DFT results

| Crystal | Symmetry | System | Functional | Result | observed |
|---|---|---|---|---|---|
| ordered Sn0.5Ge0.5 | P63/mmc, hexagonal | - | DFT-PBE | unit-cell edge length a 4.106 Å; length of lattice vector c 6.859 Å; mass density 6.347 g/cc; mean NN distance 2.925 Å; minimum interatomic distance 2.925 Å | - |
| CuAu-ordered Ga2AsSb | P-4m2 | under +2.4% of biaxial strain in the (001) plane | DFT-PBEsol | unit-cell edge length a 4.278 Å; length of lattice vector c 5.737 Å | - |
| Zr2TiN3 | I4/mmm, tetragonal | hafnium-for-zirconium substitution (Hf_Zr), on 1 of 10 sublattice sites | DFT-PBE | unit-cell edge length a 3.185 Å; length of lattice vector c 13.49 Å; average bond length at the dopant site (6 nearest neighbors) 2.227 Å; relative change in volume per atom -0.263 % | - |
| titanium nitride (TiN) | I4/mmm, tetragonal | tin-for-titanium substitution (Sn_Ti), doped at 1 in 16, biaxially strained by +2.25% in the (001) plane | DFT-PBE | unit-cell edge length a 3.071 Å; length of lattice vector c 4.255 Å; average bond length at the dopant site (6 nearest neighbors) 2.182 Å; relative change in volume per atom 1.030 % | - |
| ordered MgS0.5Se0.5 | R-3m, rhombohedral | bromine-for-sulfur substitution (Br_S), on 1 of 8 sublattice sites | DFT-PBEsol | unit-cell edge length a 3.796 Å; length of lattice vector c 36.95 Å; average bond length at the dopant site (6 nearest neighbors) 2.811 Å; relative change in volume per atom 2.407 % | - |
| TeSe5 | P1, triclinic | - | DFT-PBEsol | unit-cell edge length a 4.072 Å; cell length b 6.628 Å; length of lattice vector c 6.654 Å | - |
| cubic lanthana | - | barium-for-lanthanum substitution (Ba_La) (site 2 of 2), on 1 of 16 sublattice sites | DFT-r2SCAN | unit-cell edge length a 11.42 Å; average bond length at the dopant site (6 nearest neighbors) 2.662 Å; relative change in volume per atom 1.157 % | - |
| boron thiophosphate (BPS4) | I222, orthorhombic | - | PBE+D3(BJ) | unit-cell edge length a 5.243 Å; cell length b 5.480 Å; length of lattice vector c 8.791 Å | a = 5.25, b = 5.6, c = 9.04 Å (diffraction, on the paper's own axes) |
| Hf2ZrTa3N6 | P3m1, trigonal | - | DFT-r2SCAN | unit-cell edge length a 3.040 Å; length of lattice vector c 16.67 Å | - |
| Al2MnCu | P4/mmm, tetragonal | - | DFT-PBE | unit-cell edge length a 2.805 Å; length of lattice vector c 6.729 Å; mass density 5.409 g/cc; mean NN distance 2.597 Å; minimum interatomic distance 2.593 Å | - |
| zirconium nitride (ZrN) | Immm, orthorhombic | - | DFT-PBE | unit-cell edge length a 3.249 Å; cell length b 3.251 Å; length of lattice vector c 4.595 Å; mass density 7.200 g/cc; mean NN distance 2.297 Å; average nearest-neighbor distance around Zr (CN = 6) 2.298 Å | ZrN (cubic, Fm-3m): density 7.35 g/cm³ (theoretical density) |
| Nb2CN | P-3m1 | Bi substituting for Nb, under +2% of biaxial strain in the (0001) plane, 1 in 18 | DFT-PBEsol | unit-cell edge length a 3.073 Å; length of lattice vector c 5.421 Å; average bond length at the dopant site (6 nearest neighbors) 2.416 Å; relative change in volume per atom 0.981 % | - |
| YTaCl8 | P2 | - | PBE+D3(BJ) | unit-cell edge length a 6.237 Å; cell length b 7.426 Å; length of lattice vector c 6.249 Å; mass density 3.291 g/cc; mean NN distance 2.388 Å; angle β between the conventional lattice vectors a and c 105.2 degrees | - |
| SnBiSbS4 | R3m, rhombohedral | - | rVV10 | unit-cell edge length a 4.065 Å; length of lattice vector c 38.00 Å; mass density 5.293 g/cc; mean NN distance 2.817 Å; average interlayer spacing 12.67 Å | - |
| ordered Ge0.5Si0.5O2 | C2221, orthorhombic | - | DFT-PBEsol | unit-cell edge length a 7.042 Å; cell length b 7.046 Å; length of lattice vector c 6.997 Å; mass density 3.151 g/cc; mean NN distance 1.660 Å; minimum interatomic distance 1.640 Å | - |
| Mg2Si | Fm-3m | - | DFT-r2SCAN | unit-cell edge length a 6.338 Å | a = 6.338 Å (300 K) |
| MgCd2Zn3O6 | P3m1, trigonal | aluminum-for-zinc substitution (Al_Zn) (site 3 of 3), doped with 16.7% aluminum | DFT-PBE | unit-cell edge length a 3.373 Å; length of lattice vector c 16.73 Å; average bond length at the dopant site (4 nearest neighbors) 1.916 Å; relative change in volume per atom -0.556 % | - |
| Cs2NiO2 | I4/mmm, tetragonal | gallium-for-nickel substitution (Ga_Ni), on 1 of 5 sublattice sites | DFT-PBEsol | unit-cell edge length a 4.337 Å; length of lattice vector c 13.55 Å; average bond length at the dopant site (2 nearest neighbors) 1.687 Å; relative change in volume per atom 0.451 % | - |
| Ti3Ta3Al2C4 | P-3m1, trigonal | gallium-for-aluminum substitution (Ga_Al), doped with 25% gallium | DFT-PBE | unit-cell edge length a 3.099 Å; length of lattice vector c 18.87 Å; average bond length at the dopant site (12 nearest neighbors) 2.974 Å; relative change in volume per atom -0.175 % | - |
| ZrTa2C3 | P-3m1, trigonal | scandium-for-zirconium substitution (Sc_Zr), on 1 of 4 sublattice sites | DFT-r2SCAN | unit-cell edge length a 3.199 Å; length of lattice vector c 7.873 Å; average bond length at the dopant site (6 nearest neighbors) 2.320 Å; relative change in volume per atom -0.456 % | - |
| Ge2PBr | - | S substituting for Br in a sheet, 1 in 8 | DFT-PBE | unit-cell edge length a 3.758 Å; cell length b 4.692 Å; thickness excluding van der Waals radii 8.652 Å; average bond length at the dopant site (2 nearest neighbors) 2.310 Å; change in the in-plane area per atom 1.114 % | - |
| TaNbCN | P3m1 | P substituting for C, 1 in 9 | DFT-PBEsol | unit-cell edge length a 3.032 Å; length of lattice vector c 5.500 Å; average bond length at the dopant site (6 nearest neighbors) 2.344 Å; relative change in volume per atom 2.488 % | - |
| Be3CdS2Te2 | R3m, rhombohedral | - | DFT-PBE | unit-cell edge length a 3.918 Å; length of lattice vector c 38.64 Å; mass density 4.449 g/cc; mean NN distance 2.323 Å; minimum interatomic distance 2.076 Å | - |
| NbWS2Se2 | Cm | - | PBE+D3(BJ) | unit-cell edge length a 12.20 Å; cell length b 3.297 Å; length of lattice vector c 5.722 Å; mass density 7.284 g/cc; mean NN distance 2.460 Å; angle β between the conventional lattice vectors a and c 98.96 degrees | - |